First-principles data

| Formula | Symmetry | System | Functional | Remark | Result | experimental value |
|---|---|---|---|---|---|---|
| rock salt SnAs | - | - | r²SCAN | - | electronic density of states near the Fermi level (within about 0.4 eV) 0.337 states/eV per atom | - |
| beta-cristobalite SiO$_{2}$ | I-42d | -1% uniaxial strain along [110] | r²SCAN | - | lowest zone-centre optic mode frequency (negative when imaginary) 142.7 cm^-1; Tr(κ$_{L}$)/3 at 300 K 12.99 W/m-K; phonon thermal conductivity perpendicular to the c-axis at 300 K 13.41 W/m-K; lattice thermal conductivity in the c direction at 300 K 12.15 W/m-K; lattice thermal conductivity (κ$_{xx}$ + κ$_{yy}$ + κ$_{zz}$)/3 at 300 K with one isotope per element 13.01 W/m-K | unstrained SiO2 (amorphous, vitreous silica): thermal conductivity = 1.4 W/(m K) (298 K); unstrained SiO2 (quartz, P3121): thermal conductivity = 12 W/(m K) (along c, 323 K); unstrained SiO2 (α-quartz, P3121): thermal conductivity = 6.23 W/(m K) (single crystal, in the basal plane, 323 K) |
| Sc$_{2}$PdAg | Fm-3m | - | r²SCAN | - | lattice parameter along the a axis 6.713 Å; mass density 6.678 g/cc; mean nearest-neighbour distance 2.907 Å | - |
| ordered Cd$_{0.2}$Zn$_{0.8}$Se$_{0.4}$Te$_{0.6}$ | R3m | +2% uniaxial strain along [1-100] | HSE06 | - | average Poisson strain -0.550 % | - |
| GaS | R-3m | - | N12-SX | - | calculated energy band gap 2.64 eV | GaS (3-layer polytype, R-3m): band gap = 2.55 eV (film, room-temperature photoluminescence) |
| ordered In$_{0.2}$Ga$_{0.8}$N | R3m | - | PET-MAD-S 1.6+D3(BJ) (machine-learned potential) | - | bulk modulus B$_{0}$ 179 GPa | - |
| GaAl$_{3}$As$_{2}$BiSb | Cm | - | LAK | - | harmonic average of the effective mass of holes over crystal directions 0.150 m0 | - |
| YCu$_{2}$Ga$_{2}$ | I4/mmm | on the lattice of YZn2Ga2 | PBEsol | - | electronic density of states near the Fermi level (within about 0.2 eV) 0.474 states/eV per atom; unscreened plasma energy averaged over polarisation directions 6.256 eV; in-plane Drude plasma frequency 6.621 eV; intraband plasma energy for polarisation parallel to the c axis 5.454 eV; product of resistivity and electron mean free path, averaged over directions 9.719 10⁻¹⁶ Ω m²; ab-plane ρ × λ 8.722 10⁻¹⁶ Ω m² | - |
| K4H3F | I4/mmm | - | r²SCAN | - | average electron effective mass 0.81 m0 | - |
| MgThBr6 | C2/m | - | PET-MAD-S 1.6+D3(BJ) (machine-learned potential) | - | enthalpy of formation -2.03 eV atom⁻¹ | - |
| NiPdAu$_{2}$Sb$_{8}$ | I4/mmm | - | HSEsol | - | mean atomic volume 23.8 Å3/atom | - |
| Cu$_{2}$ZnGeTe$_{4}$ | I-4 | -0.5% biaxial strain in the (001) plane | MACE-MPA-0 (machine-learned potential) | - | strain energy 0.221 meV atom⁻¹; average in-plane stress (tensile positive) -0.248 GPa | - |
| IrNiCu | I4mm | at 5 GPa | HSE06 | - | calculated energy band gap 0.00 eV | - |
| ScW$_{2}$B$_{4}$ | Immm | - | BEEF-vdW | - | electronic density of states near the Fermi level (within about 0.2 eV) 0.206 states/eV per atom | - |
| TiMnAu$_{4}$ | Cmmm | - | PBEsol | doubtful: it relaxed to a cell whose proportions differ from the given one's by over 8% | calculated energy band gap 0.00 eV | - |
| SnCl2 | P21/m | - | r²SCAN | - | orientationally averaged electronic relative permittivity ε$_{r}$,∞ 3.896; isotropically averaged refractive index n(λ → ∞) 1.974 | - |
| SrSnO$_{3}$ | Cmcm | - | PBEsol | - | mean atomic volume 13.2 Å3/atom | SrSnO3 (Pnma): volume = 13.13 Å³/atom (diffraction) |
| rhombohedral GeTe | - | +3% uniaxial strain along [11-20], other dimensions held | HSE06 | - | calculated energy band gap 0.65 eV | unstrained GeTe (distorted rock salt, R3m): band gap = 0.6 eV |
| MgLa$_{2}$GeO$_{6}$ | R-3 | at 15 GPa | HSE06 | - | lowest zone-centre optic mode frequency (negative when imaginary) 43.37 cm^-1 | - |
| ordered CdS$_{0.5}$Te$_{0.5}$ | R-3m | - | PET-OMAD-S (machine-learned potential) | - | mean atomic volume 23.2 Å3/atom | - |
| Na$_{2}$HPS$_{4}$ | Cm | - | SevenNet-l3i5 (machine-learned potential) | doubtful: it relaxed to a cell whose proportions differ from the given one's by over 8% | Voigt–Reuss–Hill shear modulus 4.07 GPa; aggregate Young's modulus Y (VRH) 10.83 GPa; highest zone-center phonon frequency of the computed cell 2448 cm^-1; ν$_{VRH}$ 0.332; longitudinal wave velocity of the polycrystalline aggregate 3.012 km s⁻¹; polycrystalline transverse sound velocity 1.510 km s⁻¹ | - |
| La$_{2}$Ni$_{4}$ZnGe$_{3}$ | P-4m2 | - | MACE-MPA-0 (machine-learned potential) | - | enthalpy of formation -0.64 eV atom⁻¹ | - |
| Ag$_{2}$CuSiTe$_{4}$ | I-42m | - | HSE06 | - | electronic density of states near the Fermi level (within about 0.2 eV) 0.431 states/eV per atom | - |
| Li$_{2}$ZnBr$_{2}$Cl$_{2}$ | Cmm2 | - | SG4 | - | average electron effective mass 0.40 m0 | - |